Simulation summary

Task: estimate the GGA-PBE result for K6ZnTe4 (P63mc) (-1% biaxial strain in the (0001) plane).
Answer: theoretical Eg 1.68 eV

Task: estimate the r2SCAN meta-GGA result for HfGeSi (No. 43) (at the lattice parameters of TiGeSi).
Answer: mean nearest-neighbour distance 2.565 angstrom and Hf-site bond length averaged over the 10 nearest neighbours 2.734 angstrom

Q: What does GGA-PBE give for Fe7Pt8Ni (No. 65) (remark: doubtful: it includes the strain energy of another functional's geometry)?
A: The E_form is -0.21 eV per atom.

Task: estimate the GGA-PBEsol result for layered perovskite Li2La2Ti3O10 (biaxial ε∥ = -0.75%, (110) plane).
Answer: relative change in the (110) interplanar spacing 0.482 %

Task: estimate the SevenNet-l3i5 (machine-learned potential) result for ordered HgSe0.5Te0.5 (No. 160).
Answer: atomic volume 34.0 Å3/atom

Task: estimate the GGA-PBEsol result for Nb2PbS (No. 44).
Answer: N(E) within ~0.2 eV of EF 0.718 states/eV per atom and mean Fermi speed 2.719 10⁵ m/s

Task: estimate the r2SCAN meta-GGA result for Ca3Hg2 (P4/mbm) (remark: doubtful).
Answer: N(E) within ~0.2 eV of EF 0.802 states/eV per atom

As measured, unstrained Te (P3121) has a volume of 33.99 Å³/atom (diffraction).
Q: What does GGA-PBEsol give for trigonal tellurium (biaxial ε∥ = +0.5%, (0001) plane)?
A: The atomic volume is 32.0 Å3/atom.

Task: estimate the GGA-PBEsol result for Ba2FeNbO6 (P4/mmm) (+1% uniaxial strain along [100]) (remark: not the ground state).
Answer: atomic volume 13.1 Å3/atom

Q: What does GGA-PBE give for orthorhombic perovskite yttrium scandate?
A: The atomic volume is 12.5 Å3/atom.

Task: estimate the GGA-PBEsol result for Th2PdAu3 (No. 187).
Answer: E_form -0.72 eV per atom

Q: What does AM05 give for Sc2Si3N4O3 (No. 113)?
A: The me* is 1.12 m₀.